Simulation summary

PBE gives Na2Re2AsP (space group P4mm) (-1.5% biaxial strain in the (001) plane) a volume of 18.5 Å³ per atom.
In experiments on CrSBr (Pmmn), the saturation moment per atom is 0.9167 μB (orthorhombic layered van der Waals, single crystal, in a saturating field, magnetization). PBE predicts that chromium sulfide bromide (space group Pmmn) has a magnetic moment of 1.00 μB per atom.
PBEsol gives NbTiN2 (space group P4/mmm) (remark: doubtful: it includes the strain energy of another functional's geometry) an energy relative to the P2/m structure of 15.70 meV/atom.
SevenNet-0 (machine-learned potential) gives WVN2 (space group P-6m2) a formation energy of -0.67 eV per atom.
MACE-MPA-0 (machine-learned potential) predicts that a sheet of VSe2 (remark: without LO-TO splitting) has a highest zone-center phonon of 314 cm⁻¹.
PET-OMat-S (machine-learned potential) predicts that SbB2N3 (space group C2/m) (remark: doubtful: it relaxed to a cell whose proportions differ from the given one's by over 8%) has a formation energy of -0.41 eV per atom.
LDA gives Fe7Pd (space group Cmmm) (-1% uniaxial strain along [100]) a calculated band gap of 0.00 eV.
In the lab, Ta2O5 (phase not stated) shows a formation enthalpy of -488.8 kcal/mol (298 K, combustion calorimetry). TPSS gives tantalum pentoxide (space group Pbam) (remark: doubtful: it includes the strain energy of another functional's geometry) a formation energy of -2.74 eV per atom.